When ZrNiGe2 (No. 31) ((001) in-plane biaxial strain of +0.5%) is calculated with PBE, the a-axis length is 3.968 Å, the unit-cell parameter b is 6.124 Å, the lattice parameter c is 5.485 Å, the mass density is 7.355 g cm⁻³, the mean nearest-neighbor separation is 2.510 Å and the shortest bond length from Ni to its first coordination sphere is 2.439 Å.
When Cd2In3GaO8 (No. 166) is calculated with PBEsol, the average volume per atom is 13.3 Å³ per atom.
When zincblende FeN (No. 216) ((001) in-plane biaxial strain of +1.5%) is calculated with PET-OMat-S (machine-learned potential), the average volume per atom is 9.5 Å³ per atom. In experiments on unstrained FeN (F-43m), the volume is 9.99 Å³/atom (diffraction).
We ran SevenNet-l3i5 (machine-learned potential) on NaLaZr2O6 (No. 123) and found that its bulk modulus K is 157 GPa.
When SnGeSi6 (Pm) is calculated with HSE06 (remark: doubtful: the step to a band edge, which was taken from another method's bands, may not hold here), the calculated E_g^dir is 0.916 eV.
When ScTaO4 (P-4m2) (on the lattice of YTaO4) is calculated with MS2, the directional harmonic mean hole mass ⟨1/m_h*⟩⁻¹ is 1.661 m0.
When La2Sb (I4/mmm) is calculated with HSE06, the calculated electronic band gap is 0.00 eV. As measured, La2Sb (I4/mmm) has a band gap of 0 eV (a metal, no gap).
We ran PBE+D3(BJ) on WSeTe (No. 187) ((0001) in-plane biaxial strain of +3%) and found that its average volume per atom is 23.0 Å³ per atom.
We ran PET-OMat-S (machine-learned potential) on Hg2ZnTe3 (Imm2) and found that its average volume per atom is 34.3 Å³ per atom.
We ran PBE+U on Eu5B4P6 (P4/mbm) and found that its maximum site-projected spin moment is 6.740 μB.
When Mn2Pd3Ag3 (I4mm) (+1.5% uniaxial strain along [001]) is calculated with PBE, the ⟨ε_⊥⟩ is -0.534 %.
We ran MACE-MPA-0 (machine-learned potential) on bct Sn (No. 139) and found that its largest normal-mode wavenumber at the simulation cell's Brillouin-zone center is 88.78 cm-1.
When NiAs-type MnSe (P63/mmc) (+2% biaxial strain in the (0001) plane) is calculated with r2SCAN, the average volume per atom is 20.3 Å³ per atom. In experiments on unstrained MnSe (P63mc), the volume is 24.70 Å³/atom (diffraction).
We ran PBE on Ta2TiIrO8 (No. 44) and found that its mass density is 8.743 g cm⁻³, its mean nearest-neighbor separation is 2.002 Å, its a-axis length is 6.811 Å, its unit-cell parameter b is 6.845 Å, its lattice parameter c is 5.947 Å and its mean Ir-site bond distance (CN = 6) is 2.072 Å.
We ran PBEsol on Be12V (No. 139) ((001) in-plane biaxial strain of +0.5%) and found that its mean density of states in a window of roughly ±0.4 eV centred on E_F is 0.232 states/eV per atom, its spin polarisation of the electronic states near the Fermi level is -0.09 %, its maximum site-projected spin moment is 0.347 μB, its strain energy per atom is 0.352 meV atom⁻¹ and its mean in-plane normal stress in the tension-positive convention is 1.697 GPa.
We ran PBEsol on NiCo2CuAl2 (P-4m2) and found that its calculated electronic band gap is 0.00 eV.